First-principles data

DFT-r2SCAN gives the (041) orthorhombic GdMg2Ru surface (Cmcm, orthorhombic) an electron work function of 2.75 eV.
DFT-r2SCAN gives monoclinic Gd2PdAl3 (P21/m, monoclinic) a cell volume per atom of 21.1 Å³ per atom.
the study of a defect (r²SCAN, against HSE06's band edges) predicts that the point defect Fe(i) in monoclinic Zn2HfO4 (C2/m, monoclinic) has a ΔEf of the defect at midgap under optimal growth conditions for its formation of 0.91 eV and an interstitial formation energy at mid-gap (elemental reference) of 0.91 eV.
HSEsol gives Sc7In8VSe16 (C2/m) a largest atom-resolved magnetic moment of 2.31 Bohr magnetons and a saturation magnetization of 0.04 T.
DFT-r2SCAN gives the (40-1) monoclinic Fe5Pd7 surface (C2/m, monoclinic) a surface energy γ of 1.65 J m-2.
DFT-r2SCAN predicts that the (110) surface of TiTa3B4 (Pmm2) has a surface energy γ of 3.43 J m-2.
DFT-PBEsol predicts that perovskite SrIrO3 (Pnma, orthorhombic) has a B0 of 192 GPa. Experimentally, SrIrO3 (Pnma) has a bulk modulus of 187.1 GPa.
r²SCAN+rVV10 gives BiGaTe2 (R3m) a total magnetic moment per atom of 0.00 μB/atom.